First-principles data

compound & theory & volume [Å³ per atom] & measured \\
\hline
A15 Zr$_3$Au & LAK & 21.9 & volume 20.64 Å³/atom (diffraction) \\
beta-tungsten oxide (W$_{10}$O$_{29}$) & r²SCAN+rVV10 & 13.7 & volume 13.67 Å³/atom (diffraction) \\
CsCl-type ZrIr & optB86b-vdW & 17.7 & volume 18.26 Å³/atom (diffraction) \\
alpha-La$_2$S$_3$ & HSE & 25.0 & volume 25.78 Å³/atom (diffraction) \\